Calculations on CdZnHg2STe3 in Amm2 ((001)-plane biaxial strain: -1.6%) with Stillinger-Weber (force field) yield an energy relative to the unstrained cell of 2.943 meV/atom and a mean in-plane stress, positive in tension of -0.980 GPa. Calculations on SiN2 in Pa-3 ((001)-plane biaxial strain: -2.4%) with HSE06 yield a calculated band gap of 7.0 eV. With SevenNet-0 (machine-learned potential), we obtain for V4InC2Sb in P-6m2 a formation energy of -0.4 eV/atom. With HSE06, we obtain for Zr4Si2CN in P-3m1 ((0001)-plane biaxial strain: -0.75%) (remark: without LO-TO splitting) a highest zone-center phonon of 592 cm-1. With PET-OMat-S (machine-learned potential), we obtain for ordered Si0.5Ge0.125Sn0.375 in P2 a volume of 26 Å³/atom. With r²SCAN, we obtain for HgMnSSe in Cm (remark: not the ground state) a magnetic moment of 1.2 μB/atom. Calculations on Ag2ZnPbS4 in I-4 ((001)-plane biaxial strain: -1.5%) with SOGGA yield an energy relative to the unstrained cell of 1.713 meV/atom and a mean in-plane stress, positive in tension of -0.766 GPa. In the lab, K4OBr2 (I4/mmm) shows a volume of 31.25 Å³/atom (diffraction). Calculations on anti-K2NiF4-type K4OBr2 with PET-MAD-S 1.6 (machine-learned potential) yield a volume of 31 Å³/atom. With HSE06, we obtain for Hg2Zn3S4Se in R3m a calculated band gap of 1.3 eV. Calculations on HfRh3 in R-3m with LDA yield a density of states within about 0.4 eV of the Fermi level of 0.946 states/eV per atom. With PET-MAD-S 1.6 (machine-learned potential), we obtain for KNaZn2Bi2 in P4mm a bulk modulus of 17 GPa. With GGA-PBEsol, we obtain for Ag8CuNi in Cmmm (+3% biaxial strain in the (001) plane) a lowest optical phonon at the zone centre (negative if imaginary) of 56.16 cm⁻¹.